## barium potassium sulfide BaK2S2 (space group P-3m1, no. 164)
GGA-PBEsol results
theoretical density: 2.933 g/cm^3
average distance from each atom to its closest neighbor: 3.076 Å
unit cell dimension a: 4.806 Å
unit-cell parameter c: 7.914 Å
mean distance d_avg of the 4 nearest atoms from the K site: 3.109 Å

## magnesium copper oxide MgCu2O3 (space group P3m1, no. 156)
GGA-PBEsol results
theoretical density: 4.849 g/cm^3
average distance from each atom to its closest neighbor: 1.934 Å
unit cell dimension a: 3.185 Å
unit-cell parameter c: 15.54 Å
mean distance d_avg of the 4 nearest atoms from the Cu site: 1.947 Å

## intermetallic Au2Pb (space group Fd-3m, no. 227), +1.6% biaxial strain parallel to (001)
r²SCAN results
remark: doubtful: the k-mesh, or the interpolation on it, may be too coarse
theoretical density: 15.14 g/cm^3
strain perpendicular to the (001) plane: -1.905 %

## hafnium tin selenide HfSnSe4 (space group P-3m1, no. 164)
PBE+D3(BJ) results
theoretical density: 6.781 g/cm^3
average distance from each atom to its closest neighbor: 2.695 Å
unit cell dimension a: 3.771 Å
unit-cell parameter c: 12.19 Å
mean distance d_avg of the 6 nearest atoms from the Sn site: 2.711 Å

## D022 TaAl3 (space group I4/mmm)
GGA-PBE results
theoretical density: 6.802 g/cm^3
average distance from each atom to its closest neighbor: 2.731 Å
unit cell dimension a: 3.862 Å
unit-cell parameter c: 8.574 Å
mean distance d_avg of the 12 nearest atoms from the Ta site: 2.834 Å
expt.: density = 6.74 g/cm³ (tetragonal, theoretical density), a = 3.84 Å (tI8)

## Mg4SiGe3 (space group Amm2, no. 38)
GGA-PBE results
theoretical density: 3.663 g/cm^3
average distance from each atom to its closest neighbor: 2.779 Å
unit cell dimension a: 4.333 Å
cell parameter along the b axis: 7.912 Å
unit-cell parameter c: 9.075 Å
mean distance d_avg of the 4 nearest atoms from the Mg site: 2.877 Å

## AuCd (space group Pnma)
GGA-PBEsol results
theoretical density: 14.11 g/cm^3
average distance from each atom to its closest neighbor: 2.891 Å
unit cell dimension a: 5.185 Å
cell parameter along the b axis: 4.802 Å
unit-cell parameter c: 5.848 Å
mean distance d_avg of the 8 nearest atoms from the Cd site: 2.939 Å
expt.: AuCd (trigonal, P31m): density = 14.02 g/cm³ (298 K, X-ray density, X-ray diffraction)

## calcium lanthanum niobium oxide Ca2LaNbO6 (space group P4/mmm, no. 123)
GGA-PBE results
theoretical density: 4.228 g/cm^3
average distance from each atom to its closest neighbor: 2.254 Å
unit cell dimension a: 4.317 Å
unit-cell parameter c: 8.596 Å
mean distance d_avg of the 6 nearest atoms from the La site: 2.240 Å

## In3GaNAs3 (space group R3m, no. 160)
GGA-PBE results
theoretical density: 5.395 g/cm^3
average distance from each atom to its closest neighbor: 2.463 Å
unit cell dimension a: 4.130 Å
unit-cell parameter c: 40.81 Å
mean distance d_avg of the 4 nearest atoms from the N site: 2.363 Å

## Sb2CoAlO6 (space group Pmm2, no. 25)
rev-vdW-DF2 results
theoretical density: 5.753 g/cm^3
average distance from each atom to its closest neighbor: 1.906 Å
unit cell dimension a: 3.622 Å
cell parameter along the b axis: 7.241 Å
unit-cell parameter c: 4.681 Å
mean distance d_avg of the 4 nearest atoms from the Sb site: 2.210 Å

## lead tin carbide PbSn2C3 (space group P3m1, no. 156)
GGA-PBEsol results
theoretical density: 7.973 g/cm^3
average distance from each atom to its closest neighbor: 2.190 Å
unit cell dimension a: 3.612 Å
unit-cell parameter c: 8.862 Å
mean distance d_avg of the 4 nearest atoms from the Sn site: 2.194 Å

## AlNbO4 (space group P-421m)
GGA-PBEsol results
theoretical density: 4.824 g/cm^3
average distance from each atom to its closest neighbor: 1.883 Å
unit cell dimension a: 4.699 Å
unit-cell parameter c: 5.733 Å
mean distance d_avg of the 6 nearest atoms from the Nb site: 1.975 Å

## beryllium gold sulfide BeAu4S6 (space group R-3m, no. 166)
GGA-PBE results
theoretical density: 6.352 g/cm^3
average distance from each atom to its closest neighbor: 2.396 Å
unit cell dimension a: 7.503 Å
unit-cell parameter c: 15.91 Å
mean distance d_avg of the 3 nearest atoms from the S site: 2.371 Å

## Ca6SnGeO2 (space group P4/mmm, no. 123), P4/mmm configuration, 67% heteroatomic pairs
GGA-PBEsol results
theoretical density: 3.645 g/cm^3
average distance from each atom to its closest neighbor: 2.557 Å

## LiYAuP2 (space group Pmmm)
GGA-PBEsol results
theoretical density: 7.049 g/cm^3
average distance from each atom to its closest neighbor: 2.530 Å
unit cell dimension a: 3.836 Å
cell parameter along the b axis: 3.843 Å
unit-cell parameter c: 5.669 Å
mean distance d_avg of the 8 nearest atoms from the Au site: 2.634 Å

## intermetallic SrPb (space group Cmcm, no. 63)
GGA-PBE results
theoretical density: 6.541 g/cm^3
average distance from each atom to its closest neighbor: 3.326 Å
unit cell dimension a: 5.131 Å
cell parameter along the b axis: 12.41 Å
unit-cell parameter c: 4.703 Å
mean distance d_avg of the 2 nearest atoms from the Pb site: 3.154 Å
expt.: a = 5.018, b = 12.23, c = 4.648 Å (diffraction, on the paper's own axes)